Lu2AsTe (R-3m, rhombohedral) was studied in OFR2, where its volume equals 24.4 Å³/atom. CuAl (Pmmn, orthorhombic) was studied in DFT-PBEsol, where its volume equals 13.2 Å³/atom. As measured, CuAl (C2/m) has a volume of 14.03 Å³/atom (diffraction).